First-principles data

We ran r2SCAN on cubic MgZrIrAl in F-43m and found that its calculated band gap Eg is 1.16 eV.

We ran PBEsol on ScCoPd2 in P4/mmm and found that its mean atomic volume is 14.4 A^3/atom.

We ran r2SCAN+U on Ni2SiO4 in P63mc (along: 0 0 1) and found that its ideal tensile strength along the c axis is 36.3 GPa and its critical tensile strain εc at peak stress is 16 %.

When CsNa2YBi2 in Pmc21 is calculated with r2SCAN, the mean atomic volume is 38.6 A^3/atom.

When Sn2O3 in P21/c is calculated with r2SCAN+rVV10, the calculated smallest valence-to-conduction band separation at the same k-point is 2.22 eV.

When orthorhombic La10Co7Ga3 in Pmc2_1 is calculated with r2SCAN, the crystal density is 6.79 g/cm3, the energy relative to the most stable decomposition products is 66 meV atom⁻¹, the cohesive energy is 4.24 eV atom⁻¹ and the density of states at the Fermi level is 0.69 per eV per atom.

When monoclinic Ag3F8 in P2_1/c is calculated with r2SCAN, the mean atomic volume is 13.6 A^3/atom. In the lab, it shows a volume of 13.71 Å³/atom (diffraction).

When tetragonal ordered Mg0.25Zn0.75S in I4/mmm is calculated with r2SCAN, the formation energy from the elements is -0.92 eV atom⁻¹.